Simulation summary

| formula | symmetry | case | theory | remark | result | experiment |
|---|---|---|---|---|---|---|
| YScAlN3 | #156 | - | r²SCAN | - | volume per atom 11.4 Å³ per atom | - |
| MgCr4Se8 | #160 | - | LDA | - | near-Fermi-level density of states (DOS, window half-width ≈ 0.4 eV) 0.464 states/eV per atom; spin polarisation in the vicinity of the Fermi level 75.47 %; maximum spin magnetic moment on a single atom 2.687 Bohr magnetons | - |
| Mn3ZnFe8O16 | R3m | - | r²SCAN | - | total magnetic moment per atom 0.89 μB/atom | - |
| epsilon-Fe | - | - | r2SCAN+rVV10 | without LO-TO splitting | highest-frequency Γ mode without LO–TO splitting 344 cm^-1 | - |
| MoSSe | - | sheet | PET-OMAD-S (machine-learned potential) | - | lowest zone-center optical phonon frequency (negative if imaginary) 201.2 cm^-1 | - |
| HfSi3O8 | #71 | keeping the GeSi3O8 lattice | PBE0@PBE | - | calculated lowest direct bandgap 6.629 eV | - |
| GeO2 | I41/amd | - | HSE03 | - | calculated lowest direct bandgap 4.606 eV | GeO2 (rutile, P42/mnm): band gap 4.68 eV (10 K, optical absorption) |
| rutile MgF2 | #136 | - | GGA-PBE | - | static dielectric constant 5.5 | static permittivity 5.5 |